Sc2Co9Ga (#123) by r²SCAN => calculated band gap 0.00 eV
Pd7Ge4 (Imm2) by GGA-PBEsol => calculated band gap 0.00 eV
CrRuFe2 (#123) by DFT-LDA (remark: doubtful) => calculated band gap 0.00 eV
Ba3Tb2O5Cl2 (I4/mmm), +2.4% biaxial strain in the (110) plane by HSE (remark: doubtful: the k-points may have missed a band edge, or a crossing of bands) => calculated band gap 3.66 eV
Na5AgAs2S8 (#6), -1.5% axial strain in the [010] direction by r²SCAN => calculated band gap 2.11 eV
FeSeO (#14) by PBEsol+DMFT => calculated band gap 0.46 eV
Mn3Pt7 (#12), NSP calculation by r²SCAN => calculated band gap 0.00 eV
RuNi2Si4 (#166) by r²SCAN => calculated band gap 0.00 eV
alpha-MoB2 (#191), -0.5% axial strain in the [1-100] direction by v2-sregTM => calculated band gap 0.00 eV [lab value: unstrained MoB2 (hexagonal, P6/mmm): band gap = 0 eV (metallic, no gap)]
BeHg3S2Se2 (#160) by HSE => calculated band gap 0.49 eV
AgGaTe2 (#122), under biaxial strain of +1.5% in the (001) plane, other dimensions fixed by HSE => calculated band gap 1.09 eV [lab value: unstrained AgGaTe2 (I-42d): band gap = 1.32 eV]
MgY2Ag (#38) by GGA-PBEsol => calculated band gap 0.00 eV
RbKLiP (#186) by HSE => calculated band gap 0.77 eV
AcInOTe2 (#129) by MS2 => calculated band gap 0.65 eV
ZrFeS2 (#51) by HSE (remark: not the ground state) => calculated band gap 0.00 eV
Rb2TeCl6 (Fm-3m), on the lattice of Rb2TeBr6 by SCAN => calculated band gap 2.94 eV [lab value: unstrained Rb2TeCl6 (Fm-3m): optical gap = 2.38 eV (300 K, diffuse reflectance)]
Sr3Mg2P4 (#12), under biaxial strain of +2% in the (100) plane, other dimensions fixed by r²SCAN0 (remark: doubtful) => calculated band gap 1.39 eV
B2PN (#187), Pmm2 configuration, 0% heteroatomic pairs by B3PW91 => calculated band gap 1.11 eV
MgTa2O6 (P42/mnm), +1.5% uniaxial strain along [110] by DD-RSH-CAM => calculated band gap 5.42 eV [lab value: unstrained MgTa2O6 (P42/mnm): band gap = 4.28 eV (absorption edge in optical transmission)]
Ni7Si (#187) by DFT-LDA => calculated band gap 0.00 eV
Pb2CaB2Se6 (#12) by N12 => calculated band gap 0.64 eV
Ta4AuC2As (#187), under biaxial strain of +1.6% in the (0001) plane, other dimensions fixed by r²SCAN => calculated band gap 0.00 eV
Sn3S3Se2Te (P3m1), +0.8% biaxial strain in the (0001) plane by r²SCAN+D3(BJ) => calculated band gap 0.00 eV
Mo3Pt5 (#55) by HSE => calculated band gap 0.00 eV